Computed values

When a neutral Al vacancy (site 1 of 3) in ScAlN2 in Pmm2 (48-atom cell, from the pure elements) is calculated with PBEsol, the E_f is 7.19 eV.
When a neutral O interstitial in CoPdSb2 in P-3m1 (36-atom cell) is calculated with r2SCAN, the DOS within ~0.4 eV of E_F is 0.542 states/eV per atom.
We ran PBEsol on FeCo3B4 in Cm and found that its theoretical density is 7.544 g cm⁻³, its ⟨d_NN⟩ is 1.957 angstrom, its cell parameter a is 5.533 angstrom, its unit-cell edge length b is 6.095 angstrom, its unit cell dimension c is 3.857 angstrom and its interaxial angle β in the conventional cell is 111.0 degrees.
We ran r2SCAN on Cl_S in Li4SSe in P4/mmm (1 of 4 replaced) (remark: doubtful) and found that its ⟨d⟩ from the doped site to its 8 NNs is 2.669 angstrom.
We ran HSE12s on Co substituting for Cu in Pd2CuIn in P4/mmm (1 in 8) (remark: doubtful: the cell isn't fully relaxed) and found that its DOS within ~0.4 eV of E_F is 0.215 states/eV per atom, its spin polarisation near the Fermi level is -2.04 %, its total spin magnetic moment of the cell is 2.02 Bohr magnetons and its largest local spin magnetic moment μ_spin is 2.097 Bohr magnetons.
When a (11-20) film of RhPd (thickness of about 10 Å, with substitution of the outermost Pd by Li) is calculated with PBEsol, the DOS within ~0.2 eV of E_F is 1.567 states/eV per atom.
When the (100) surface of RuAsSe in P21/c (11.2 Å film) is calculated with revTPSS, the CBM depth below vacuum is 4.73 eV.
We ran PET-OMat-S (machine-learned potential) on V_Zn^{×} (site 1 of 2) in ZrPt5Zn4 in P4/mmm (40-site supercell, all Δμ = 0 relative to the elemental phases) and found that its E_f is 1.49 eV.
We ran r2SCAN on Sc_Fe in cubic perovskite strontium ferrate(IV) (1 of 7 replaced) and found that its DOS within ~0.4 eV of E_F is 0.103 states/eV per atom, its total spin magnetic moment of the cell is 23 Bohr magnetons and its largest local spin magnetic moment μ_spin is 3.160 Bohr magnetons.
We ran mBEEF on YbMn2Ge2 in I4/mmm (remark: 4f moments left out) and found that its DOS within ~0.4 eV of E_F is 0.499 states/eV per atom, its spin polarisation near the Fermi level is -35.65 % and its largest local spin magnetic moment μ_spin is 2.649 Bohr magnetons. In experiments on it, the ordered moment is 3.03 μB (powder, for Mn, 10 K, neutron diffraction).
We ran LDA on a sheet of AgBrCl in Cm (number of layers: 3) and found that its DOS within ~0.2 eV of E_F is 0.781 states/eV per atom.
We ran HSE03 on Ag substituting for Cd in a sheet of CdI2 (1 in 12) and found that its theoretical largest energy gap near the Fermi level is 2.684 eV, its theoretical E_LUMO − E_HOMO is 0.150 eV, its total spin magnetic moment of the cell is 1 Bohr magnetons and its largest local spin magnetic moment μ_spin is 0.208 Bohr magnetons.
When MgPdO3 in R-3 is calculated with r2SCAN, the theoretical density is 5.649 g cm⁻³, the ⟨d_NN⟩ is 1.997 angstrom, the cell parameter a is 5.135 angstrom, the unit cell dimension c is 13.80 angstrom and the mean nearest-neighbour (NN) distance of palladium for a coordination number of 6 is 2.010 angstrom.
We ran PET-MAD-S 1.6 (machine-learned potential) on Zr2NbTe6 in C2/m (remark: doubtful: it includes the strain energy of another functional's geometry) and found that its formation energy per atom is -0.87 eV/atom.
When MoCo2Al(110) surface in P4/mmm (9.5 Å thick film) is calculated with rev-vdW-DF2 (remark: doubtful: it includes the strain energy of another functional's geometry), the surface energy is 2.89 J/m2.
When MgAg2SiSSe3(010) surface in Cm (16.2 Å thick film) is calculated with HSE06, the theoretical electronic band gap is 2.26 eV.